Calculations on scheelite ErVO4 with MS1 yield a mean atomic volume of 11.8 A^3/atom. In experiments on ErVO4 (I41/amd), the volume is 13.17 Å³/atom (diffraction).

Calculations on cubic Ni4SnSiO8 [F-43m] (external pressure of 4 GPa) with SevenNet-l3i5 (machine-learned potential) (remark: without LO-TO splitting) yield an ω_max(Γ) of 793 cm^-1.

Calculations on trigonal Ba2CN2F2 [P-3m1] with PBEsol yield a static dielectric constant ε_0 of 8.3.

With PBEsol, we obtain for rhombohedral Sc2Ir3Ga [R-3m] an E_f of -0.80 eV/atom.

Calculations on orthorhombic CdHgZnS3 [Pmm2] with r2SCAN (remark: without LO-TO splitting) yield an ω_max(Γ) of 315 cm^-1.

Calculations on tetragonal VGeO4 [I-4] with PBEsol yield a DOS near E_F (about ±0.2 eV) of 0.441 states/eV per atom, a spin polarization near the Fermi level of 99.97 %, a Hill-averaged shear modulus G_H of 10.57 GPa, a polycrystalline Young's modulus (Hill) of 26.21 GPa, a C11 of 36.25 GPa and a C12 of -5.50 GPa.

Calculations on monoclinic VSeBr [P2_1/m] (external pressure of 6 GPa) with LDA yield a magnetic moment per atom of 0.66 μ_B/atom.

Calculations on YCuOS [R-3m] with r2SCAN (remark: without LO-TO splitting) yield an ω_max(Γ) of 470 cm^-1.

With LDA, we obtain for monoclinic InGaAs2O8 [C2] (remark: doubtful: it includes the strain energy of another functional's geometry) an alloy formation enthalpy from the C2221 parent compounds GaAsO4 and InAsO4 of 7.020 meV/atom.

With r²SCAN+D3(BJ)-ATM, we obtain for monoclinic BaAu2SiSe2Te2 [C2] (lattice fixed to that of BaAg2SiSe2Te2) a calculated minimum direct band gap of 0.502 eV.

With r2SCAN, we obtain for tetragonal Fr2NbOF5 [I4mm] (-3% uniaxial strain parallel to [100]) a frequency of the lowest Γ-point optical mode (negative values denote imaginary frequencies) of 38.78 cm^-1, a mean high-frequency relative permittivity of 2.243 and a mean long-wavelength refractive index of 1.498.

With PET-OMat-S (machine-learned potential), we obtain for Ga4AlSb5 [Imm2] a frequency of the lowest Γ-point optical mode (negative values denote imaginary frequencies) of 48.15 cm^-1, an average lattice thermal conductivity at 300 K of 22.58 W/(m·K) and an average κ_L at 300 K (isotopically pure) of 22.96 W/(m·K).

With r²SCAN+SOC, we obtain for tetragonal HfZr5Rh4Cu2 [I4mm] (under biaxial strain of +1.5% in the (110) plane) a mean atomic volume of 17.6 A^3/atom.

Calculations on cubic ZrFe4Au [F-43m] (-1.5% (001) biaxial strain, out-of-plane dimension fixed) with HSE06 yield a DOS near E_F (about ±0.2 eV) of 0.506 states/eV per atom, a spin polarization near the Fermi level of -8.63 %, a maximum atom-resolved spin moment of 2.974 μ_B, a strain energy of 6.663 meV/atom and an average in-plane normal stress (+ tensile, − compressive) of -5.147 GPa.

Calculations on BiTe [Fm-3m] (on the lattice of InTe) with SCAN yield a DOS near E_F (about ±0.2 eV) of 0.611 states/eV per atom and a mean Fermi speed of 14.80 10⁵ m/s.

Calculations on trigonal Mg2Pd3Sb [P-3m1] (under biaxial strain of +2.4% in the (0001) plane) with PBEsol yield a mean atomic volume of 16.9 A^3/atom.

Calculations on rhombohedral LuRhF6 [R-3] with N12 (remark: doubtful: it includes the strain energy of another functional's geometry) yield an E_f of -2.84 eV/atom.

Calculations on VPd3 [Pm-3m] (+2.4% biaxial strain in the (111) plane) with HSE06 (remark: not the ground state) yield a DOS near E_F (about ±0.2 eV) of 0.390 states/eV per atom, a spin polarization near the Fermi level of 11.29 %, a maximum atom-resolved spin moment of 1.929 μ_B, a strain energy of -2.828 meV/atom and an average in-plane normal stress (+ tensile, − compressive) of 7.476 GPa.

Calculations on rhombohedral Sr2SCl2 [R-3m] with LDA yield an E_f of -2.75 eV/atom.

With LDA, we obtain for tetragonal GeS2 [I4_1/amd] (remark: without LO-TO splitting) an ω_max(Γ) of 387 cm^-1.

Calculations on trigonal NaGeO6I [P312] with AM05 yield a mean atomic volume of 13.0 A^3/atom.

With PBEsol, we obtain for rhombohedral LuMgPO [R-3m] a Debye temperature Θ_D from the average sound velocity of 382.2 K.

With TASK, we obtain for rhombohedral GaSiP [R3m] a calculated E_gap of 1.60 eV.

With HSE06, we obtain for LaYMn2Ru2P4 [C222] a DOS near E_F (about ±0.2 eV) of 0.328 states/eV per atom.

With PET-OMat-S (machine-learned potential), we obtain for tetragonal AgInSnTe4 [I-4] a bulk modulus of 21 GPa.

Calculations on orthorhombic Mg2AuGa3 [Pmm2] with PBEsol (remark: doubtful) yield a DOS near E_F (about ±0.2 eV) of 0.316 states/eV per atom.

Calculations on orthorhombic K2Li2SnTe4 [Fmm2] (under biaxial strain of +2.4% in the (001) plane) with HSE06 yield a calculated E_gap of 1.84 eV.

With HSE06, we obtain for orthorhombic Ag2O3 [Fdd2] (under biaxial strain of -2% in the (100) plane) a length of lattice vector a of 10.57 Å, a b of 12.49 Å, a unit-cell parameter c of 3.742 Å, a theoretical density of 7.096 g/cc, a mean nearest-neighbour (NN) spacing of 1.954 Å and a shortest Ag–X distance (X in the first shell) of 1.936 Å. In experiments on Ag2O3 (Fdd2), a = 10.49, b = 12.869, c = 3.664 Å (diffraction, on the paper's own axes). In experiments on unstrained Ag2O3 (Fdd2), the density is 7.084 g/cm³.

Calculations on tetragonal CsTl2NbSe4 [I-42m] (lattice fixed to that of RbTl2NbSe4) with HSE06 yield a calculated E_gap of 2.73 eV.

Calculations on tetragonal HfMnAu4 [P4/mmm] with LDA (remark: doubtful: it includes the strain energy of another functional's geometry) yield an E_f of -0.24 eV/atom.

Calculations on trigonal B4N2PAs [P3m1] (applied [11-20]–[0001] shear of +2.25%) with GFN1-xTB (tight binding) yield a calculated E_gap of 0.29 eV.

Calculations on tetragonal Sc4HfTiIn6 [I4/mmm] (under biaxial strain of +1.5% in the (001) plane) with HSE06 (remark: doubtful) yield a strain energy of 4.569 meV/atom and an average in-plane normal stress (+ tensile, − compressive) of 2.113 GPa.